Task: estimate the r²SCAN result for Ti2ZnGa3 (Cmmm) (-1% uniaxial strain along [100]).
Answer: mean atomic volume 15.1 Å³/atom

Task: estimate the PET-OMAD-S (machine-learned potential) result for monoclinic La7YO12 (Pm, No. 6) (under 6 GPa).
Answer: mean atomic volume 14.5 Å³/atom

Task: estimate the SevenNet-0 (machine-learned potential) result for rhombohedral CaReF6 (R-3, No. 148) (uniaxial [0001] strain of -2.4%) (remark: doubtful).
Answer: mean atomic volume 19.2 Å³/atom

Task: estimate the r²SCAN+D3(BJ)-ATM result for orthorhombic YGe3 (Cmcm, No. 63).
Answer: mean atomic volume 20.4 Å³/atom

Q: What does r²SCAN give for trigonal Mg3Zn3S4Se2 (P3m1, No. 156) (uniaxial [1-100] strain of +1%)?
A: The mean atomic volume is 22.2 Å³/atom.

Q: What does r²SCAN+D3(BJ) give for triclinic Pb4H6Cl10Si4 (P-1, No. 2) (under 3 GPa)?
A: The mean atomic volume is 20.6 Å³/atom.

Task: estimate the LAK result for cubic Sr2SbTaO6 (Fm-3m, No. 225) (under 6 GPa).
Answer: mean atomic volume 14.5 Å³/atom

Q: What does PET-OMAD-S (machine-learned potential) give for monoclinic Hf4Mo (C2/m, No. 12)?
A: The mean atomic volume is 20.1 Å³/atom.

Q: What does r²SCAN give for rhombohedral InGaPSb (R3m, No. 160) (uniaxial [11-20] strain of +3%)?
A: The mean atomic volume is 27.8 Å³/atom.

Q: What does PET-OMat-S (machine-learned potential) give for orthorhombic GeSiCSn (Pmm2, No. 25)?
A: The mean atomic volume is 18.8 Å³/atom.

Q: What does vdW-DF-C09 give for trigonal In6N4PAs (P3m1, No. 156) (under 6 GPa)?
A: The mean atomic volume is 18.2 Å³/atom.

Task: estimate the r²SCAN result for triclinic BaSi7P10 (P1, No. 1) ((001) biaxial strain, ε = +0.8%).
Answer: mean atomic volume 20.9 Å³/atom

Task: estimate the GGA-PBEsol result for monoclinic Y6Ag4AlGa (C2/m, No. 12) ((010) biaxial strain, ε = +0.8%).
Answer: mean atomic volume 23.1 Å³/atom

Task: estimate the r²SCAN result for triclinic Ge2Bi2Te5 (P1, No. 1) (ordered P1 structure with 44% unlike-atom pairs).
Answer: mean atomic volume 33.2 Å³/atom

Task: estimate the r²SCAN result for In3Al5PAs7 (R3m).
Answer: mean atomic volume 24.5 Å³/atom

Task: estimate the r²SCAN result for tetragonal IrPtCu3Al5 (P4mm, No. 99).
Answer: mean atomic volume 13.3 Å³/atom

Q: What does r²SCAN give for orthorhombic Nb6AgAu3 (Amm2, No. 38)?
A: The mean atomic volume is 17.7 Å³/atom.

Task: estimate the GGA-PBEsol result for rhombohedral BeZn6Te7 (R3, No. 146).
Answer: mean atomic volume 26.9 Å³/atom

Task: estimate the PBEsol+SOC result for Rh2Pd3Pt3 (C222).
Answer: mean atomic volume 14.4 Å³/atom

Q: What does AM05 give for In4P2BiSb (Pmm2) (-1.5% uniaxial strain along [100]) (remark: doubtful: the k-mesh, or the interpolation on it, may be too coarse)?
A: The mean atomic volume is 30.5 Å³/atom.

Q: What does rev-vdW-DF2 give for rhombohedral Ge2S3H2 (R-3, No. 148) ((0001) biaxial strain, ε = -0.75%)?
A: The mean atomic volume is 20.3 Å³/atom.

Q: What does PET-MAD-S 1.6 (machine-learned potential) give for tetragonal PtCu3 (P4/nmm, No. 129) ((001) biaxial strain, ε = +2.4%)?
A: The mean atomic volume is 12.6 Å³/atom.

Q: What does MACE-MPA-0 (machine-learned potential) give for rhombohedral MgScAu4Zn2 (R-3m, No. 166) (ordered R-3m structure with 100% unlike-atom pairs)?
A: The mean atomic volume is 17.4 Å³/atom.

Q: What does HSE give for orthorhombic TaNbNi2Si2 (Pmn2_1, No. 31) (under 12 GPa)?
A: The mean atomic volume is 12.6 Å³/atom.

Q: What does PET-OMat-S (machine-learned potential) give for monoclinic Co2Cu3NiAl6 (Pm, No. 6) (uniaxial [001] strain of +3%)?
A: The mean atomic volume is 12.6 Å³/atom.

Q: What does PET-OMat-S (machine-learned potential) give for PbSb2O6-type NiSb2O6 (under 3 GPa)?
A: The mean atomic volume is 11.6 Å³/atom.

Q: What does PET-MAD-S 1.6+D3(BJ) (machine-learned potential) give for Li2HPS4 (P1) (-1% uniaxial strain along [100])?
A: The mean atomic volume is 18.2 Å³/atom.

Task: estimate the r²SCAN result for RhSn4 (P3121) (at 2 GPa).
Answer: mean atomic volume 22.8 Å³/atom

Task: estimate the GGA-PBEsol result for orthorhombic Ca2MnSe3 (Cmcm, No. 63) (ferromagnetic configuration).
Answer: mean atomic volume 24.4 Å³/atom

In the lab, CO2 (Pa-3) shows a volume of 14.82 Å³/atom (150 K, diffraction).
Task: estimate the SevenNet-0+D3(BJ) (machine-learned potential) result for CO2 (R-3m).
Answer: mean atomic volume 14.3 Å³/atom

Experimentally, unstrained MoSi2 (I4/mmm) has a volume of 13.42 Å³/atom (diffraction).
Task: estimate the GGA-PBEsol result for beta-MoSi2 (P6222) (+0.8% biaxial strain in the (10-10) plane).
Answer: mean atomic volume 13.4 Å³/atom

Task: estimate the rMS-RPBEl result for Mg2Ti4CN (P-3m1).
Answer: mean atomic volume 15.3 Å³/atom